Computed values

In experiments on DyCu3Fe4O12 (Im-3), the volume is 9.78 Å³/atom (300 K, diffraction).
Task: estimate the r2SCAN+U result for quadruple perovskite DyCu3Fe4O12 (space group Im-3).
Answer: cell volume per atom 10 Å^3/atom

In the lab, Th2SbN2 (I4/mmm) shows a volume of 22.25 Å³/atom (diffraction).
Task: estimate the r2SCAN result for Th2SbN2 (space group I4/mmm).
Answer: cell volume per atom 23 Å^3/atom

As measured, V2C (Pbcn) has a volume of 10.99 Å³/atom (diffraction).
Task: estimate the r2SCAN result for trigonal divanadium carbide (space group P-3m1, no. 164).
Answer: cell volume per atom 11 Å^3/atom

Task: estimate the r2SCAN result for orthorhombic BaEr2O4 (space group Pnma, no. 62).
Answer: cell volume per atom 15 Å^3/atom

Experimentally, KLaTiO4 (P4/nmm) has a volume of 14.20 Å³/atom (298 K, diffraction).
Q: What does r2SCAN give for tetragonal KLaTiO4 (space group P4/nmm, no. 129)?
A: The cell volume per atom is 14 Å^3/atom.

Task: estimate the r2SCAN result for monoclinic Y4TiO4Se4 (space group C2/m, no. 12).
Answer: cell volume per atom 19 Å^3/atom

Q: What does r2SCAN give for PtGeTe (space group P213)?
A: The cell volume per atom is 21 Å^3/atom.

Q: What does r2SCAN+rVV10 give for rhombohedral CdZnSe2 (space group R3m, no. 160)?
A: The cell volume per atom is 25 Å^3/atom.

In the lab, Sr2Bi2O2Se3 (P21/c) shows a volume of 24.33 Å³/atom (295 K, diffraction).
Task: estimate the r2SCAN result for Sr2Bi2O2Se3 (space group C2/m).
Answer: cell volume per atom 25 Å^3/atom

Task: estimate the r2SCAN+U result for monoclinic CaLaCrVO6 (space group Pc, no. 7).
Answer: cell volume per atom 11 Å^3/atom

Task: estimate the r2SCAN+U result for monoclinic Ca2MnRhO6 (space group P2_1/m, no. 11).
Answer: cell volume per atom 11 Å^3/atom

Experimentally, HgGa2S4 (I-4) has a volume of 22.21 Å³/atom (diffraction).
Q: What does r2SCAN give for defect chalcopyrite mercury thiogallate (space group I-4, no. 82)?
A: The cell volume per atom is 23 Å^3/atom.

Q: What does r2SCAN+rVV10 give for In2TeSe2 (space group C2/m)?
A: The cell volume per atom is 29 Å^3/atom.

Measurements on LiMnBO3 (P-6) find a volume of 10.11 Å³/atom (diffraction).
Task: estimate the r2SCAN+U result for hexagonal lithium manganese borate (space group P-6, no. 174).
Answer: cell volume per atom 10 Å^3/atom

Task: estimate the r2SCAN result for orthorhombic NiCrTiS4 (space group Imma, no. 74).
Answer: cell volume per atom 17 Å^3/atom

Task: estimate the r2SCAN result for cubic Ca6PtO8 (space group Fm-3m, no. 225).
Answer: cell volume per atom 14 Å^3/atom

Experiment gives KMgH3 (Pm-3m) a volume of 13.04 Å³/atom (diffraction).
Q: What does r2SCAN give for perovskite potassium magnesium hydride?
A: The cell volume per atom is 13 Å^3/atom.

When TlGaSe2 (I4/mcm) is measured, the volume is 26.01 Å³/atom (diffraction).
Task: estimate the r2SCAN+rVV10 result for tetragonal thallium gallium diselenide (space group I4/mcm, no. 140).
Answer: cell volume per atom 26 Å^3/atom

Task: estimate the r2SCAN result for SrBiF7 (space group P21/m).
Answer: cell volume per atom 14 Å^3/atom

Q: What does r2SCAN give for orthorhombic Bi3CuO6 (space group Cmc2_1, no. 36)?
A: The cell volume per atom is 15 Å^3/atom.

Q: What does r2SCAN+U+rVV10 give for triclinic In2CrF5 (space group P-1, no. 2)?
A: The cell volume per atom is 15 Å^3/atom.

Q: What does r2SCAN give for La2Zr2O5S2 (space group I4/mmm)?
A: The cell volume per atom is 18 Å^3/atom.

Task: estimate the r2SCAN result for cubic Mn6ZnGaN2 (space group Fm-3m, no. 225).
Answer: cell volume per atom 12 Å^3/atom

In the lab, AuSe (C2/m) shows a volume of 23.11 Å³/atom (diffraction).
Q: What does r2SCAN+rVV10 give for alpha-gold monoselenide?
A: The cell volume per atom is 23 Å^3/atom.